Calculated properties

[LDA] GaAlO3(11-20) [R3c, #161], 7.3 Å film (remark: doubtful: it includes the strain energy of another functional's geometry): surface energy = 2.2 J/m2
[HSE06@PBE] hexagonal diamond silicon(10-11), 10.3 Å film, hydrogen-capped: calculated band gap = 1.5 eV; vs measured: bulk Si (4-layer polytype, P63/mmc): band gap = 1.2 eV (optical transmission)
[GGA-PBE] Pb2SeTe [R-3m], (11-20) surface, 4.4 Å film (remark: doubtful: it includes the strain energy of another functional's geometry): surface energy = 0.2 J/m2
[GGA-PBEsol] barium disilicide (BaSi2) [P6/mmm, #191], (11-20) facet, 16.4 Å film: surface energy = 0.5 J/m2
[GGA-PBE] LiZrNbCu [Pmm2, #25], neutral Nb-on-Li antisite defect (Nb_Li) (next to 2 Cu, 2 Li, 6 Nb and 1 Zr), 32-atom cell, from the pure elements: formation energy = 0.3 eV
[r2SCAN+rVV10] ordered Sb2S1.5Se1.5 [Pm, #6]: calculated widest gap near the Fermi level = 1.111 eV, calculated gap between filled and empty levels = 1.111 eV; vs measured: Sb2S1.5Se1.5 (alloy, Pnma): band gap = 1.33 eV (nanostructure, optical absorption)
[HSEsol] silicon dioxide (SiO2), (100) thin film, about 8 Å thick: ionization energy = 10.0 eV
[r²SCAN] Re2CrMoO12 [I4/mmm]: volume = 13 Å³/atom